Simulation summary

Formula; Symmetry; lab value; Theory; Volume [Å³ per atom]
Ge2S5Sb2; #164; -; optB86b-vdW; 23
orthorhombic PdS2; #61; volume = 18.99 Å³/atom (diffraction); rev-vdW-DF2; 19
defect chalcopyrite CdGa2Se4; -; volume = 25.28 Å³/atom (diffraction); r2SCAN+rVV10; 26
Cu25Mn6Ni5; #123; -; r2SCAN; 12
FRhSe3Sr2; #7; -; r2SCAN; 24
Ga3O3Sc; #12; -; r2SCAN; 14
Cu2S3Si; #44; -; r2SCAN; 17
CrCuMgSnVZn; #8; -; r2SCAN; 16